Relaxed structures from a DFT study of Co on Hf's site in HfO2 (P42/nmc)

They can include metastable forms and reference structures, such as a clean host or a free molecule. Learned potentials proposed many of the starting structures, and made any amorphous part.

A periodic cell (CoHf19O40, charge +2, atomic moments summing to 1.1 μB), relaxed in DD-RSH-CAM with forces of up to 0.15 eV/Å left:
60
Lattice="3.5764 7.1528 -5.2019 3.5764 7.1528 5.2019 7.1528 -3.5764 -5.2019" pbc="T T T"
O 9.743 2.615 -8.05
O 7.909 4.404 -7.513
Hf 9.66 4.512 -6.522
Hf 6.18 4.525 -6.444
O 6.228 2.746 -5.465
O 9.991 2.811 -5.463
O 5.995 6.315 -5.53
O 13.435 9.917 -5.458
O 9.961 6.195 -5.377
O 8.184 1.056 -4.928
O 8.047 4.546 -4.947
O 8.033 7.989 -4.9
O 11.803 7.97 -4.929
Hf 7.944 -0.683 -3.958
Hf 8.114 9.872 -4.049
Hf 8.106 2.807 -3.869
Hf 4.404 6.211 -3.909
Hf 11.602 9.801 -3.912
Hf 4.589 2.722 -3.782
Hf 7.987 6.289 -3.754
Hf 11.543 6.27 -3.734
O 2.708 2.553 -3.008
O 6.199 5.825 -3.022
O 6.25 9.801 -2.969
O 9.912 2.6 -2.9
O 6.354 2.787 -2.851
O 9.768 9.593 -2.921
O 6.273 -1.011 -2.78
O 9.76 6.323 -2.758
O 8.031 0.869 -2.357
O 8.108 11.611 -2.41
O 4.596 0.911 -2.274
O 4.393 4.352 -2.299
O 8.158 4.423 -2.269
O 11.592 7.948 -2.279
O 4.49 7.715 -2.18
O 7.818 7.792 -2.193
O 6.248 9.738 -1.55
Hf 2.748 0.939 -1.371
Hf 6.251 4.458 -1.386
Hf 6.303 11.854 -1.388
Hf 2.624 4.572 -1.281
Hf 9.652 8.129 -1.346
Hf 6.341 0.794 -1.207
Hf 9.829 4.613 -1.126
Co 6.337 7.938 -0.968
O 6.299 2.624 -0.258
O 2.696 2.715 -0.279
O 6.407 6.229 -0.301
O 9.856 6.426 -0.155
O 4.591 4.508 0.228
O 7.803 11.511 0.222
O 4.887 8.134 0.349
O 8.013 8.158 0.333
O 8.118 4.493 0.353
O 0.729 0.976 0.608
Hf 4.549 6.284 1.242
Hf 8.03 6.32 1.288
O 6.285 6.399 2.316
O 4.423 8.162 3.021

A periodic cell (CoHf19O40, charge +1, atomic moments summing to 2.2 μB), relaxed in DD-RSH-CAM:
60
Lattice="3.5764 7.1528 -5.2019 3.5764 7.1528 5.2019 7.1528 -3.5764 -5.2019" pbc="T T T"
O 9.804 2.788 -8.096
O 7.979 4.553 -7.546
Hf 6.248 4.447 -6.483
Hf 9.754 4.479 -6.513
O 6.332 6.273 -5.589
O 6.193 2.677 -5.513
O 9.903 2.687 -5.513
O 13.387 9.808 -5.509
O 9.781 6.241 -5.448
O 8.015 0.976 -4.992
O 8.083 4.39 -4.991
O 4.474 4.488 -5.045
O 11.585 8.014 -4.915
O 4.47 8.028 -4.626
O 8.049 8.066 -4.623
Hf 8.085 -0.791 -3.99
Hf 4.464 2.719 -4.002
Hf 8.019 6.156 -3.983
Hf 11.624 9.835 -3.976
Hf 4.439 6.163 -3.914
Hf 8.083 9.934 -3.92
Hf 8.05 2.683 -3.838
Hf 11.555 6.278 -3.82
O 2.703 2.487 -2.999
O 6.258 5.947 -3.046
O 6.266 10.13 -3.038
O 9.874 2.569 -2.935
O 6.224 2.792 -2.936
O 9.733 6.427 -2.85
O 9.865 9.72 -2.896
O 6.374 -1.071 -2.85
O 4.362 4.448 -2.43
O 8.161 11.641 -2.431
O 7.986 0.955 -2.341
O 8.116 4.407 -2.341
O 11.697 7.959 -2.344
O 4.577 0.792 -2.206
O 4.644 7.939 -1.991
O 7.879 8.117 -1.968
Hf 2.686 0.893 -1.43
Hf 6.213 4.499 -1.447
Hf 6.312 11.595 -1.445
Hf 2.697 4.495 -1.284
Hf 9.922 8.038 -1.314
Hf 6.324 0.893 -1.203
Hf 9.778 4.471 -1.204
Co 6.258 8.048 -0.817
O 2.612 2.668 -0.386
O 6.165 6.247 -0.382
O 6.341 9.848 -0.375
O 6.286 2.71 -0.308
O 9.893 6.276 -0.243
O 4.468 4.454 0.157
O 8.085 4.505 0.286
O 8.046 8.008 0.341
O 4.468 8.084 0.342
Hf 4.483 6.225 1.2
Hf 8.126 6.237 1.385
O 6.246 6.449 2.2
O 4.373 8.138 2.997

A periodic cell (CoHf19O40, atomic moments summing to 4.9 μB), relaxed in DD-RSH-CAM with forces of up to 0.13 eV/Å left:
60
Lattice="3.5764 7.1528 -5.2019 3.5764 7.1528 5.2019 7.1528 -3.5764 -5.2019" pbc="T T T"
O 9.87 2.795 -8.091
O 8.029 4.445 -7.518
Hf 6.288 4.443 -6.527
Hf 9.887 4.481 -6.452
O 6.278 6.212 -5.559
O 9.829 2.628 -5.488
O 6.273 2.733 -5.489
O 9.768 6.324 -5.483
O 13.379 9.834 -5.478
O 7.95 0.9 -4.92
O 4.324 4.412 -4.946
O 8.149 4.461 -4.92
O 11.717 8.004 -4.907
O 7.947 8.086 -4.841
Hf 8.074 -0.893 -3.932
Hf 4.485 2.648 -3.899
Hf 8.047 2.679 -3.892
Hf 4.462 6.179 -3.93
Hf 8.022 6.253 -3.931
Hf 11.551 6.264 -3.855
Hf 11.625 9.833 -3.902
Hf 8.057 9.912 -3.928
O 2.662 2.564 -2.975
O 6.245 5.95 -3.017
O 6.274 10.141 -3.016
O 6.325 -1.072 -2.866
O 9.84 2.577 -2.88
O 6.256 2.787 -2.88
O 9.773 6.436 -2.867
O 9.804 9.72 -2.89
O 4.527 0.886 -2.255
O 7.987 0.921 -2.304
O 4.403 4.429 -2.329
O 8.112 4.444 -2.307
O 11.646 8.073 -2.317
O 8.118 11.664 -2.329
O 7.831 8.025 -2.203
O 4.691 8.066 -2.205
Hf 6.255 4.525 -1.365
Hf 6.268 11.565 -1.365
Hf 2.683 0.892 -1.314
Hf 6.283 0.934 -1.26
Hf 9.815 4.425 -1.258
Hf 2.655 4.494 -1.324
Co 6.261 8.045 -1.301
Hf 9.787 8.033 -1.249
O 2.67 2.725 -0.357
O 6.226 6.465 -0.412
O 6.297 9.625 -0.411
O 6.299 2.678 -0.277
O 9.911 6.189 -0.283
O 4.623 4.525 0.255
O 7.96 4.509 0.293
O 1 0.852 0.36
O 8.348 8.014 0.401
O 4.175 8.075 0.399
Hf 8.122 6.248 1.346
Hf 4.459 6.288 1.305
O 6.283 6.376 2.226
O 4.416 8.053 2.946

A periodic cell (CoHf19O40, charge -1, atomic moments summing to 3.9 μB), relaxed in DD-RSH-CAM:
60
Lattice="3.5764 7.1528 -5.2019 3.5764 7.1528 5.2019 7.1528 -3.5764 -5.2019" pbc="T T T"
O 9.834 2.739 -8.098
O 8.042 4.457 -7.505
Hf 6.297 4.466 -6.511
Hf 9.912 4.483 -6.485
O 9.856 2.645 -5.512
O 6.321 2.719 -5.522
O 6.307 6.247 -5.545
O 9.838 6.321 -5.515
O 13.426 9.837 -5.491
O 8.033 0.892 -4.89
O 4.406 4.454 -4.904
O 8.136 4.476 -4.892
O 11.731 8.03 -4.887
O 8.012 8.079 -4.881
Hf 8.055 -0.893 -3.911
Hf 4.439 2.675 -3.91
Hf 8.03 2.686 -3.887
Hf 4.457 6.237 -3.888
Hf 8.011 6.271 -3.926
Hf 11.559 6.261 -3.893
Hf 11.612 9.839 -3.907
Hf 8.027 9.866 -3.89
O 6.25 5.971 -2.997
O 6.251 10.105 -2.981
O 6.284 -0.998 -2.904
O 2.643 2.596 -2.944
O 9.838 2.598 -2.905
O 6.227 2.728 -2.915
O 9.777 6.35 -2.902
O 9.815 9.765 -2.909
O 4.482 0.886 -2.282
O 7.993 0.929 -2.277
O 4.395 4.428 -2.286
O 8.079 4.391 -2.282
O 11.607 8.044 -2.301
O 7.905 8.052 -2.258
O 8.105 11.649 -2.287
O 4.597 8.023 -2.247
Hf 2.663 0.9 -1.319
Hf 6.243 0.944 -1.296
Hf 9.811 4.429 -1.28
Hf 2.618 4.479 -1.303
Hf 6.234 4.53 -1.331
Co 6.255 8.046 -1.259
Hf 9.741 8.041 -1.297
Hf 6.262 11.562 -1.325
O 6.287 6.37 -0.378
O 6.312 9.715 -0.366
O 2.695 2.702 -0.334
O 6.324 2.682 -0.299
O 9.891 6.213 -0.318
O 0.988 0.873 0.335
O 4.599 4.487 0.303
O 8.023 4.492 0.307
O 8.304 8.042 0.366
O 4.252 8.06 0.367
Hf 4.451 6.266 1.298
Hf 8.069 6.268 1.301
O 6.266 6.338 2.248
O 4.425 8.041 2.93

A periodic cell (CoHf19O40, charge -2, atomic moments summing to 2.9 μB), relaxed in DD-RSH-CAM:
60
Lattice="3.5764 7.1528 -5.2019 3.5764 7.1528 5.2019 7.1528 -3.5764 -5.2019" pbc="T T T"
O 9.82 2.658 -8.119
O 8.065 4.479 -7.486
Hf 6.311 4.472 -6.468
Hf 9.92 4.492 -6.518
O 9.829 6.304 -5.566
O 6.352 2.68 -5.548
O 9.81 2.68 -5.54
O 6.309 6.276 -5.505
O 13.455 9.798 -5.514
O 8.098 0.879 -4.86
O 4.517 4.456 -4.862
O 8.046 4.491 -4.862
O 8.054 8.081 -4.928
O 11.619 8.052 -4.88
Hf 8.052 -0.935 -3.916
Hf 4.417 2.665 -3.902
Hf 8.036 2.684 -3.892
Hf 4.461 6.261 -3.877
Hf 8.016 6.303 -3.91
Hf 11.611 6.252 -3.926
Hf 8.023 9.836 -3.871
Hf 11.611 9.835 -3.902
O 6.268 -0.889 -2.948
O 2.645 2.631 -2.883
O 6.225 2.67 -2.938
O 9.855 2.686 -2.934
O 6.248 6.045 -2.943
O 9.81 6.257 -2.949
O 9.831 9.839 -2.921
O 6.245 10.041 -2.937
O 4.482 8.03 -2.38
O 8.01 8.053 -2.374
O 4.459 0.906 -2.309
O 8.031 0.968 -2.256
O 8.049 4.394 -2.254
O 11.592 8.029 -2.283
O 4.409 4.427 -2.249
O 8.094 11.638 -2.245
Hf 2.668 0.896 -1.317
Hf 6.245 0.96 -1.319
Hf 9.83 4.408 -1.314
Hf 2.612 4.468 -1.268
Hf 6.224 4.552 -1.308
Co 6.247 8.045 -1.291
Hf 9.736 8.027 -1.325
Hf 6.271 11.537 -1.3
O 9.908 6.219 -0.364
O 2.679 2.667 -0.299
O 6.289 2.723 -0.314
O 6.286 6.261 -0.235
O 6.274 9.825 -0.231
O 0.942 0.861 0.272
O 4.47 4.477 0.337
O 8.124 4.468 0.326
O 8.26 8.043 0.328
O 4.293 8.052 0.322
Hf 4.49 6.277 1.291
Hf 8.033 6.267 1.278
O 6.272 6.297 2.315
O 4.464 8.029 2.892

A periodic cell (CoHf19O40, charge -3, atomic moments summing to 2 μB), relaxed in DD-RSH-CAM:
60
Lattice="3.5764 7.1528 -5.2019 3.5764 7.1528 5.2019 7.1528 -3.5764 -5.2019" pbc="T T T"
O 9.814 2.473 -8.146
O 8.155 4.543 -7.479
Hf 9.949 4.502 -6.493
Hf 6.363 4.456 -6.42
O 6.501 2.622 -5.606
O 9.615 2.732 -5.605
O 9.826 6.288 -5.571
O 6.342 6.317 -5.504
O 13.55 9.702 -5.527
O 8.082 8.098 -4.975
O 4.754 4.413 -4.861
O 8.143 0.829 -4.817
O 7.974 4.528 -4.82
O 11.322 8.112 -4.822
Hf 11.558 6.287 -3.95
Hf 8.089 -1.012 -3.937
Hf 4.332 2.677 -3.85
Hf 8.047 2.678 -3.911
Hf 4.448 6.235 -3.927
Hf 7.992 6.362 -3.927
Hf 8.055 9.849 -3.928
Hf 11.613 9.829 -3.856
O 6.313 -0.694 -2.951
O 6.206 2.673 -2.981
O 9.891 2.7 -2.981
O 6.241 6.014 -2.971
O 6.265 10.082 -2.973
O 2.555 2.63 -2.859
O 9.778 6.079 -2.948
O 9.843 10.041 -2.939
O 4.365 8.017 -2.5
O 8.133 8.075 -2.482
O 4.446 1.028 -2.308
O 4.36 4.337 -2.28
O 11.509 7.988 -2.274
O 8.153 11.759 -2.276
O 8.057 1.135 -2.196
O 8.037 4.253 -2.199
Hf 6.189 4.498 -1.442
Hf 6.321 11.588 -1.442
Hf 2.676 0.89 -1.348
Hf 6.251 0.986 -1.326
Hf 9.842 4.368 -1.328
Hf 9.715 8.003 -1.292
Hf 2.571 4.474 -1.224
Co 6.273 8.043 -0.876
O 9.88 6.218 -0.364
O 2.628 2.616 -0.297
O 6.152 2.809 -0.318
O 6.329 5.979 -0.127
O 6.209 10.106 -0.127
O 0.894 0.829 0.214
O 4.212 4.521 0.335
O 4.341 8.024 0.307
O 8.192 8.061 0.318
O 8.372 4.395 0.385
Hf 8.107 6.215 1.256
Hf 4.605 6.261 1.344
O 6.378 6.325 2.339
O 4.492 7.933 2.881

A periodic cell (CoHf19O40, charge -4, atomic moments summing to 1.3 μB), relaxed in DD-RSH-CAM:
60
Lattice="3.5764 7.1528 -5.2019 3.5764 7.1528 5.2019 7.1528 -3.5764 -5.2019" pbc="T T T"
O 9.834 2.339 -8.177
O 8.188 4.513 -7.459
Hf 6.353 4.477 -6.468
Hf 9.882 4.505 -6.349
O 6.526 2.676 -5.612
O 9.556 2.681 -5.602
O 9.817 6.316 -5.521
O 13.439 9.745 -5.498
O 6.286 6.308 -5.42
O 8.147 8.092 -5.071
O 8.07 0.799 -4.809
O 4.668 4.415 -4.807
O 8.009 4.557 -4.809
O 11.392 8.081 -4.815
Hf 8.099 -1.06 -3.924
Hf 8.04 2.678 -3.875
Hf 11.561 6.236 -3.92
Hf 4.498 6.29 -3.92
Hf 7.991 6.412 -3.926
Hf 8.021 9.791 -3.938
Hf 11.622 9.835 -3.864
Hf 4.308 2.672 -3.801
O 6.197 2.525 -3.004
O 9.881 2.832 -2.994
O 9.825 10.197 -2.989
O 6.326 -0.657 -2.926
O 9.758 6.017 -2.921
O 2.547 2.683 -2.755
O 6.254 5.965 -2.84
O 6.264 10.129 -2.848
O 4.215 7.966 -2.491
Co 6.261 8.048 -2.482
O 8.308 8.131 -2.502
O 4.394 0.968 -2.333
O 11.478 8.004 -2.254
O 8.113 1.163 -2.157
O 7.968 4.197 -2.159
O 4.426 4.261 -2.157
O 8.084 11.852 -2.15
Hf 6.261 0.993 -1.374
Hf 9.819 4.36 -1.371
Hf 2.679 0.886 -1.273
Hf 2.584 4.46 -1.261
Hf 6.296 11.541 -1.25
Hf 6.216 4.557 -1.238
Hf 9.783 7.999 -1.147
O 6.18 2.764 -0.311
O 9.833 6.189 -0.315
O 2.644 2.623 -0.223
O 6.291 6.114 -0.021
O 6.198 9.993 -0.024
O 0.773 0.83 0.141
O 8.251 8.091 0.349
O 8.224 4.439 0.378
O 4.255 4.524 0.397
O 4.246 8.002 0.36
Hf 8.096 6.284 1.281
Hf 4.622 6.266 1.406
O 6.386 6.258 2.451
O 4.535 7.969 2.877

A periodic cell (CoHf19O40, charge +1, atomic moments summing to 3.9 μB), relaxed in DD-RSH-CAM with forces of up to 0.10 eV/Å left:
60
Lattice="3.5764 7.1528 -5.2019 3.5764 7.1528 5.2019 7.1528 -3.5764 -5.2019" pbc="T T T"
O 9.797 2.723 -8.012
O 8.093 4.615 -7.412
Hf 10.036 4.476 -6.504
Hf 6.376 4.423 -6.394
O 6.285 6.309 -5.586
O 6.203 2.633 -5.44
O 9.875 2.724 -5.432
O 9.778 6.199 -5.369
O 13.343 9.865 -5.404
O 4.337 4.448 -4.923
O 8.114 8.07 -4.942
O 8.191 0.916 -4.789
O 7.893 4.449 -4.791
O 11.595 7.97 -4.794
Hf 7.991 6.3 -3.96
Hf 8.136 -0.932 -3.94
Hf 4.53 2.659 -3.905
Hf 4.349 6.269 -3.913
Hf 8.145 9.813 -3.918
Hf 11.622 9.84 -3.933
Hf 4.661 -0.84 -3.786
Hf 8.067 2.683 -3.759
Hf 11.45 6.205 -3.767
O 6.186 5.937 -2.981
O 6.345 10.181 -2.991
O 6.227 2.735 -2.85
O 6.444 -0.889 -2.754
O 9.897 2.644 -2.839
O 9.663 6.263 -2.759
O 9.871 9.783 -2.816
O 4.631 8.016 -2.385
O 7.899 8.077 -2.409
O 4.6 0.866 -2.32
O 4.303 4.268 -2.302
O 8.24 11.836 -2.297
O 8.057 1.101 -2.182
O 8.059 4.283 -2.188
O 11.59 7.878 -2.196
Hf 2.705 0.889 -1.513
Hf 6.154 4.299 -1.399
Hf 6.397 11.782 -1.41
Co 6.286 8.013 -1.334
Hf 9.656 8.039 -1.315
Hf 6.344 0.825 -1.185
Hf 2.586 4.51 -1.185
Hf 9.779 4.534 -1.181
O 6.191 6.271 -0.817
O 6.249 9.795 -0.825
O 2.648 2.618 -0.395
O 6.323 2.646 -0.204
O 9.873 6.323 -0.164
O 8.041 8.012 0.229
O 0.794 0.869 0.3
O 4.567 4.477 0.281
O 4.427 8.074 0.271
O 8.052 4.548 0.395
Hf 4.437 6.268 1.293
O 6.307 6.536 2.006
O 6.23 9.558 1.995
O 4.374 8.097 2.92

A periodic cell (CoHf19O40, charge +3, atomic moments summing to 3.9 μB), relaxed in DD-RSH-CAM with forces of up to 0.19 eV/Å left:
60
Lattice="3.5764 7.1528 -5.2019 3.5764 7.1528 5.2019 7.1528 -3.5764 -5.2019" pbc="T T T"
O 9.97 2.75 -8.047
O 7.994 4.349 -7.563
Hf 6.141 4.423 -6.645
Hf 9.731 4.452 -6.511
O 6.434 2.722 -5.554
O 6.287 6.163 -5.558
O 9.917 2.65 -5.427
O 9.963 6.244 -5.411
O 13.506 9.912 -5.392
O 4.458 4.384 -5.045
O 8.206 4.446 -4.982
O 8.083 7.981 -4.959
O 8.012 0.809 -4.868
O 11.682 8.189 -4.91
O 4.78 8.023 -4.752
Hf 8.032 2.681 -3.993
Hf 4.602 6.146 -3.973
Hf 8.075 6.155 -4.014
Hf 4.465 2.61 -3.89
Hf 11.573 6.507 -3.804
Hf 11.726 9.925 -3.808
Hf 7.891 -1.003 -3.748
O 6.6 9.326 -3.063
O 6.312 2.39 -3.001
O 6.343 6.114 -2.962
O 9.828 9.712 -2.963
O 6.113 -0.975 -2.829
O 9.73 2.57 -2.755
O 2.689 2.693 -2.834
O 9.679 6.56 -2.747
O 4.57 4.402 -2.461
O 7.899 11.478 -2.468
O 4.388 0.801 -2.367
O 8.063 4.419 -2.417
O 8.149 0.496 -2.251
O 11.738 8.084 -2.298
O 7.171 8.484 -2.251
O 4.465 8.255 -2.014
Hf 6.246 0.822 -1.389
Hf 2.847 4.472 -1.374
Hf 6.304 4.648 -1.358
Hf 9.699 4.435 -1.278
Hf 2.714 0.952 -1.177
Hf 6.221 11.69 -1.153
Hf 10.057 7.981 -1.086
Co 5.883 8.105 -0.787
O 6.188 2.685 -0.489
O 2.896 2.768 -0.283
O 6.319 6.409 -0.305
O 9.992 6.114 -0.166
O 6.145 9.825 -0.187
O 4.632 4.575 0.101
O 7.994 4.487 0.205
O 8.27 8.033 0.227
Hf 4.726 2.753 0.948
O 4.479 8.064 0.889
Hf 7.923 6.304 1.277
Hf 4.318 6.088 1.404
O 6.165 6.059 2.261
O 4.416 8.054 3.022

A periodic cell (CoHf19O40, charge -3), relaxed in DD-RSH-CAM with forces of up to 0.13 eV/Å left:
60
Lattice="3.5764 7.1528 -5.2019 3.5764 7.1528 5.2019 7.1528 -3.5764 -5.2019" pbc="T T T"
O 9.829 2.441 -8.137
O 8.167 4.523 -7.45
Hf 6.361 4.459 -6.428
Hf 9.937 4.515 -6.434
O 6.493 2.623 -5.608
O 9.574 2.734 -5.593
O 9.698 6.301 -5.555
O 13.462 9.682 -5.481
O 6.307 6.314 -5.423
O 8.098 8.134 -5.028
O 8.124 0.827 -4.798
O 4.751 4.399 -4.81
O 7.936 4.524 -4.791
O 11.276 8.095 -4.799
Hf 8.051 -1.036 -3.975
Hf 8.048 6.389 -3.987
Hf 8.04 2.675 -3.877
Hf 4.483 6.205 -3.901
Hf 11.607 6.276 -3.88
Hf 11.64 9.836 -3.857
Hf 8.062 9.874 -3.931
Hf 4.341 2.626 -3.839
O 6.197 2.572 -2.969
O 9.854 10.11 -2.964
O 6.32 -0.716 -2.934
O 9.88 2.762 -2.947
O 9.763 6.075 -2.925
O 2.602 2.658 -2.758
O 6.294 6.127 -2.827
O 6.239 9.974 -2.841
O 4.361 7.993 -2.483
Co 6.269 8.054 -2.474
O 8.179 8.119 -2.508
O 4.412 0.947 -2.336
O 11.514 7.99 -2.25
O 8.079 1.112 -2.165
O 7.998 4.226 -2.166
O 4.425 4.406 -2.21
O 8.101 11.722 -2.207
Hf 2.682 0.887 -1.284
Hf 6.243 1.01 -1.334
Hf 9.832 4.338 -1.326
Hf 6.224 4.575 -1.31
Hf 6.297 11.533 -1.335
Hf 2.589 4.479 -1.212
Hf 9.742 7.983 -1.235
O 6.107 2.829 -0.311
O 9.943 6.199 -0.346
O 2.611 2.617 -0.23
O 6.28 6.026 0.014
O 6.192 10.096 0.009
O 0.805 0.782 0.196
O 8.248 8.039 0.343
O 8.311 4.432 0.382
O 4.157 4.543 0.4
O 4.24 8.053 0.368
Hf 8.054 6.252 1.322
Hf 4.593 6.305 1.38
O 6.339 6.276 2.451
O 4.514 7.98 2.886

A periodic cell (CoHf19O40, atomic moments summing to 1.3 μB), relaxed in DD-RSH-CAM with forces of up to 0.13 eV/Å left:
60
Lattice="3.5764 7.1528 -5.2019 3.5764 7.1528 5.2019 7.1528 -3.5764 -5.2019" pbc="T T T"
O 9.79 2.712 -8.098
O 10.038 5.96 -8.111
O 8.003 4.556 -7.521
Hf 6.25 4.432 -6.5
Hf 9.788 4.494 -6.474
O 6.409 6.248 -5.595
O 6.173 2.678 -5.523
O 9.922 2.675 -5.527
O 9.693 6.286 -5.521
O 13.376 9.757 -5.484
O 8.003 0.985 -4.954
O 8.096 4.364 -4.964
O 4.545 4.508 -4.994
O 11.496 8.029 -4.875
O 8.002 8.123 -4.759
Hf 8.099 -0.844 -4.092
Hf 8.017 6.193 -4.087
Hf 4.466 2.696 -4.04
Hf 11.628 9.852 -3.955
Hf 4.459 6.179 -3.858
Hf 8.063 9.915 -3.851
Hf 8.048 2.675 -3.779
Hf 11.582 6.276 -3.788
O 6.318 5.985 -3.025
O 6.203 10.105 -3.007
O 2.747 2.506 -2.948
O 9.893 2.645 -2.901
O 6.201 2.716 -2.901
O 9.66 6.526 -2.903
O 9.891 9.798 -2.887
O 4.412 4.481 -2.383
O 8.115 11.606 -2.38
O 7.992 1.017 -2.285
O 8.105 4.355 -2.306
O 11.682 7.942 -2.303
O 4.58 0.685 -2.213
O 4.595 7.786 -2.162
O 7.933 8.3 -2.149
Hf 2.685 0.884 -1.399
Hf 6.238 4.541 -1.409
Hf 6.288 11.564 -1.407
Hf 2.71 4.496 -1.29
Hf 9.9 8.014 -1.281
Hf 6.298 0.99 -1.188
Hf 9.803 4.388 -1.212
Co 6.255 8.058 -0.977
O 2.557 2.675 -0.384
O 6.281 2.778 -0.272
O 6.121 6.204 -0.318
O 9.973 6.23 -0.31
O 6.331 9.911 -0.28
O 4.382 4.428 0.222
O 8.145 4.512 0.302
O 0.956 0.808 0.417
O 8.174 7.977 0.356
O 4.316 8.123 0.357
Hf 4.479 6.25 1.157
Hf 8.122 6.249 1.427
O 6.212 6.422 2.235
O 4.379 8.231 2.978

A periodic cell (CoHf19O40, atomic moments summing to 3 μB), relaxed in DD-RSH-CAM with forces of up to 0.13 eV/Å left:
60
Lattice="3.5764 7.1528 -5.2019 3.5764 7.1528 5.2019 7.1528 -3.5764 -5.2019" pbc="T T T"
O 9.804 2.696 -8.053
O 8.074 4.552 -7.433
Hf 9.998 4.496 -6.5
Hf 6.357 4.453 -6.41
O 6.271 6.307 -5.565
O 6.2 2.671 -5.468
O 9.889 2.729 -5.471
O 13.351 9.863 -5.46
O 9.82 6.248 -5.418
O 4.325 4.44 -4.941
O 8.094 8.075 -4.9
O 8.17 0.944 -4.82
O 7.972 4.456 -4.828
O 11.637 7.992 -4.836
Hf 8.119 -0.89 -3.957
Hf 4.56 2.682 -3.884
Hf 4.4 6.269 -3.911
Hf 7.945 6.286 -3.911
Hf 8.105 9.829 -3.915
Hf 11.627 9.831 -3.931
Hf 8.104 2.703 -3.779
Hf 11.456 6.236 -3.788
O 6.179 5.878 -3.043
O 6.316 10.147 -3.019
O 9.931 2.627 -2.885
O 6.272 2.762 -2.856
O 9.841 9.725 -2.853
O 6.404 -0.929 -2.81
O 9.683 6.298 -2.79
O 4.594 0.898 -2.291
O 4.327 4.282 -2.292
O 4.613 7.939 -2.339
O 7.84 7.978 -2.331
O 8.226 11.748 -2.328
O 8.054 1.055 -2.224
O 8.08 4.361 -2.205
O 11.594 7.926 -2.231
Hf 2.7 0.892 -1.473
Hf 6.171 4.436 -1.391
Hf 6.38 11.752 -1.423
Hf 9.639 8.051 -1.33
Hf 6.332 0.886 -1.194
Hf 2.594 4.528 -1.212
Hf 9.811 4.536 -1.195
Co 6.213 7.883 -1.217
O 6.272 9.738 -0.842
O 2.614 2.639 -0.413
O 6.109 6.255 -0.427
O 6.333 2.696 -0.235
O 9.888 6.325 -0.208
O 0.82 0.883 0.314
O 4.479 4.441 0.272
O 8.111 8.03 0.294
O 4.402 8.093 0.299
O 8.094 4.541 0.392
Hf 4.538 6.254 1.227
Hf 8.193 6.307 1.395
O 6.242 9.58 1.969
O 6.316 6.487 2.176
O 4.395 8.139 2.925

A periodic cell (CoHf19O40, charge +2, atomic moments summing to 3 μB), relaxed in DD-RSH-CAM with forces of up to 0.11 eV/Å left:
60
Lattice="3.5764 7.1528 -5.2019 3.5764 7.1528 5.2019 7.1528 -3.5764 -5.2019" pbc="T T T"
O 9.877 2.575 -8.01
O 8.033 4.208 -7.461
Hf 9.892 4.406 -6.613
Hf 6.316 4.503 -6.442
O 10.111 6.1 -5.484
O 6.142 6.313 -5.454
O 6.222 2.718 -5.447
O 10 2.755 -5.411
O 13.271 10.06 -5.375
O 8.189 7.872 -4.952
O 8.017 4.504 -4.907
O 11.851 7.929 -4.858
O 8.267 0.927 -4.837
O 4.15 4.47 -4.849
Hf 8.113 9.718 -4.136
Hf 4.422 6.406 -3.958
Hf 8.066 2.73 -3.888
Hf 7.959 -0.82 -3.842
Hf 4.53 2.808 -3.753
Hf 11.515 6.163 -3.848
Hf 11.603 9.691 -3.761
Hf 7.866 6.186 -3.746
O 2.622 2.546 -3.015
O 6.065 5.833 -2.955
O 6.33 9.986 -2.975
O 6.337 2.778 -2.857
O 9.682 9.709 -2.862
O 6.198 -0.965 -2.836
O 9.81 2.643 -2.831
O 9.764 6.319 -2.816
O 4.552 7.98 -2.392
O 4.557 0.945 -2.345
O 8.013 0.852 -2.286
O 8.085 4.507 -2.267
O 7.77 7.838 -2.324
O 11.544 8.12 -2.255
O 8.116 11.905 -2.202
O 4.361 4.148 -2.145
O 6.355 9.836 -1.555
Hf 2.665 0.914 -1.414
Hf 6.192 4.371 -1.355
Hf 9.561 8.162 -1.392
Hf 6.263 11.929 -1.287
Hf 6.294 0.736 -1.229
Hf 2.601 4.53 -1.22
Hf 9.812 4.685 -1.226
Co 6.243 7.935 -1.083
O 2.836 2.64 -0.31
O 6.591 6.09 -0.295
O 6.355 2.571 -0.224
O 9.785 6.477 -0.195
O 0.827 1.046 0.235
O 7.865 8.273 0.215
O 4.914 8.016 0.3
O 4.636 4.465 0.355
O 8.056 4.605 0.385
Hf 8.03 6.534 1.254
Hf 4.488 6.196 1.402
O 6.342 6.368 2.346
O 4.382 8.056 2.872

A periodic cell (CoHf19O40, charge +4, atomic moments summing to 3 μB), relaxed in DD-RSH-CAM with forces of up to 0.16 eV/Å left:
60
Lattice="3.5764 7.1528 -5.2019 3.5764 7.1528 5.2019 7.1528 -3.5764 -5.2019" pbc="T T T"
O 10.034 3.023 -8.007
O 9.925 6.002 -7.885
O 8.209 1.156 -7.491
O 7.973 4.42 -7.476
Hf 6.112 4.429 -6.607
Hf 9.677 4.397 -6.32
O 6.027 6.184 -5.592
O 9.811 2.574 -5.361
O 6.123 2.698 -5.45
O 13.322 9.938 -5.411
O 9.855 6.223 -5.275
O 7.923 0.92 -4.945
O 8.13 4.464 -4.887
O 11.835 7.947 -4.881
O 7.936 7.963 -4.857
Hf 4.385 6.177 -4.13
Hf 7.93 -0.843 -3.951
Hf 8.141 9.808 -3.983
Hf 4.431 2.702 -3.885
Hf 7.992 2.655 -3.898
Hf 11.686 6.062 -3.927
Hf 8.233 6.252 -3.772
Hf 11.719 9.86 -3.817
O 6.196 6.256 -3.05
O 9.84 9.802 -2.875
O 2.669 2.553 -2.795
O 9.714 2.609 -2.776
O 6.235 2.739 -2.843
O 6.27 10.023 -2.823
O 9.985 6.359 -2.732
O 4.436 4.403 -2.472
O 5.473 8.879 -2.458
O 7.953 11.614 -2.448
O 7.928 0.87 -2.339
O 8.07 4.593 -2.298
O 8.089 8.038 -2.252
O 4.516 0.717 -2.236
O 6.071 6.339 -1.631
Hf 2.671 0.903 -1.264
Hf 6.262 4.214 -1.34
Hf 2.8 4.443 -1.29
Hf 9.991 8.116 -1.336
Hf 6.146 11.761 -1.343
Hf 6.253 0.737 -1.22
Hf 9.824 4.593 -1.229
Co 6.628 8.087 -1.117
O 6.253 2.498 -0.217
O 2.741 2.72 -0.226
O 9.765 6.321 -0.119
O 6.241 9.787 -0.145
O 7.809 11.554 0.149
O 4.681 4.516 0.16
O 4.485 7.916 0.173
O 0.852 0.942 0.279
O 7.822 4.53 0.294
O 7.738 7.948 0.409
Hf 4.323 6.213 1.378
Hf 8.118 6.185 1.48
O 6.209 6.182 2.12
O 4.407 7.965 2.859
